When a sheet of ZrSn3S8 (+0.75% uniaxial strain in its plane, at right angles to a shortest lattice vector) is calculated with PBE0@PBE, the valence band maximum below the vacuum level is 7.60 eV. When MoSTe (R3m, No. 160) is calculated with GW (G₀W₀@PBE), the calculated electronic band gap is 0.78 eV. When TiMoIr3Co3 (P-4m2) (-1% biaxial strain in the (001) plane) is calculated with PET-MAD-S 1.6 (machine-learned potential), the V/N is 12.8 Å³ per atom. We ran DFT-PBE on monoclinic indium germanate (pressure: 6 GPa) (remark: doubtful) and found that its harmonic mean of the directional hole effective masses is 1.769 m0. When SrIn₂As₂ (P6₃/mmc, No. 194) (uniaxial strain ε = -2.4% along [112̄0]) is calculated with DFT-PBEsol, the energy relative to the unstrained structure is 4.161 meV per atom and the σ (uniaxial, tension positive) is -1.971 GPa. When a sheet of HfSe2 (+2% biaxial strain in its plane) is calculated with DFT-PBEsol, the mean nearest-neighbor separation is 2.671 Å, the thickness d from the bottommost to the topmost atom is 3.074 Å, the minimum first-shell distance around Se is 2.671 Å and the longest Se bond length in the first coordination shell is 2.671 Å. We ran rev-vdW-DF2 on lead(II) selenide (Cmcm, No. 63) and found that its V/N is 28.7 Å³ per atom. Experimentally, PbSe (Fm-3m) has a volume of 28.71 Å³/atom (diffraction). We ran DFT-PBE on Ag₂LiCl₂Br (P3m1, No. 156) and found that its V/N is 21.8 Å³ per atom. We ran TPSS on Na₂Mn₃VO₈ (R3̄m, No. 166) and found that its magnetic moment is 0.72 μB per atom. When hafnium germanate (Cmmm, No. 65) ([001], [100] shear strain component = +1.8%) is calculated with HSEsol, the calculated lowest direct bandgap is 3.194 eV. We ran PBE0 on Pb₂HfTiO₆ (P4/mmm, No. 123) and found that its calculated electronic band gap is 3.56 eV. We ran MS2 on SnGeO₂ (Cmc2₁, No. 36) and found that its calculated electronic band gap is 1.49 eV. When Mg₄PbP₂Bi₂ (P4/mmm, No. 123) is calculated with MACE-MPA-0 (machine-learned potential), the bulk modulus B is 42 GPa. When magnesium thiogallate (Cccm, No. 66) is calculated with PET-OMat-S (machine-learned potential), the lowest q = 0 optical phonon frequency ν_opt (minus sign if imaginary) is -91.54 cm^-1. When t-zirconium dioxide is calculated with DFT (LDA), the ρ is 6.304 g cm⁻³, the mean nearest-neighbor separation is 2.075 Å, the a is 3.563 Å, the c-axis length is 5.114 Å and the closest interatomic contact involving zirconium is 2.075 Å. Measurements on it find a density of 6.1 g/cm³ (tetragonal, high-temperature form) and a = 5.11 Å (tetragonal, face-centred fluorite-type cell). We ran DFT-PBE on Ta₄AlTe₈ (F4̄3m, No. 216) and found that its V/N is 27.1 Å³ per atom.